1. Cl4 Cs3 Rb1 [Cmmm]: r²SCAN theoretical density 3.146 g/cc, avg. NN distance r_NN 3.420 Å, cell parameter a 9.789 Å, b-axis length 13.83 Å, cell length c 4.883 Å, mean distance between the chlorine site and the 6 closest atoms 3.458 Å
2. In2B2O4SeS [Cm]: r²SCAN theoretical density 4.022 g/cc, avg. NN distance r_NN 1.734 Å, cell parameter a 18.13 Å, b-axis length 4.521 Å, cell length c 4.328 Å, interaxial angle β in the conventional cell 97.23 degrees
3. Au2Cu [I4/mcm]: GGA-PBEsol theoretical density 16.45 g/cc, avg. NN distance r_NN 2.553 Å, cell parameter a 6.205 Å, cell length c 4.799 Å, mean distance between the copper site and the 8 closest atoms 2.572 Å
4. Al2 C4 Mo5 Ti1 [P3m1]: r²SCAN theoretical density 7.030 g/cc, avg. NN distance r_NN 2.222 Å, cell parameter a 3.033 Å, cell length c 18.67 Å, avg. 1NN shell distance (Mo site) 2.150 Å
5. Rh1 Ru1 [P4/mmm]: r²SCAN theoretical density 12.40 g/cc, avg. NN distance r_NN 2.669 Å, mean separation ⟨d⟩ between rhodium and its 12 closest neighbors 2.683 Å, mean separation ⟨d⟩ between ruthenium and its 12 closest neighbors 2.683 Å
6. Ba1 Se3 [P-42_1m]: GGA-PBEsol theoretical density 5.771 g/cc, avg. NN distance r_NN 2.627 Å, cell parameter a 7.218 Å, cell length c 4.134 Å, avg. 1NN shell distance (Se site) 2.877 Å [expt.: density = 5.52 g/cm³ (BaS3 type, X-ray powder diffraction), a = 7.28, c = 4.25 Å (BaS3 type, X-ray powder diffraction)]
7. Ti4Pt4Sn3Si [Pmm2]: r²SCAN theoretical density 9.871 g/cc, avg. NN distance r_NN 2.584 Å, cell parameter a 4.310 Å, b-axis length 8.650 Å, cell length c 6.118 Å, mean distance between the tin site and the 4 closest atoms 2.682 Å
8. Ag1 Au4 Hg1 Sc2 Si4 [Imm2]: r²SCAN theoretical density 9.949 g/cc, avg. NN distance r_NN 2.618 Å, cell parameter a 4.255 Å, b-axis length 13.77 Å, cell length c 7.401 Å, mean separation ⟨d⟩ between mercury and its 14 closest neighbors 3.167 Å
9. wolframite-type MgWO4 [P2/c]: r²SCAN theoretical density 6.892 g/cc, avg. NN distance r_NN 1.871 Å, cell parameter a 4.685 Å, b-axis length 5.687 Å, cell length c 4.923 Å, interaxial angle β in the conventional cell 90.50 degrees [expt.: density = 6841 kg/m³, a = 4.689, b = 5.675, c = 4.928 Å (wolframite, powder x-ray diffraction, on the paper's own axes)]
10. Rh2 Sc1 Zr1 [P4/mmm]: r²SCAN theoretical density 8.270 g/cc, avg. NN distance r_NN 2.814 Å, cell parameter a 3.231 Å, cell length c 6.579 Å, mean distance between the rhodium site and the 8 closest atoms 2.815 Å
11. Bi2VSbO8 [I-4]: r²SCAN theoretical density 7.524 g/cc, avg. NN distance r_NN 1.909 Å, cell parameter a 5.244 Å, cell length c 11.54 Å, mean separation ⟨d⟩ between vanadium and its 4 closest neighbors 1.732 Å, mean separation ⟨d⟩ between antimony and its 4 closest neighbors 1.888 Å
12. pyrite-type SnO2 [Pa-3]: r²SCAN theoretical density 7.506 g/cc, avg. NN distance r_NN 2.087 Å, cell parameter a 5.109 Å, mean distance between the tin site and the 6 closest atoms 2.087 Å [expt.: SnO2 (P42/mnm): density = 6.95 g/cm³ (298 K)]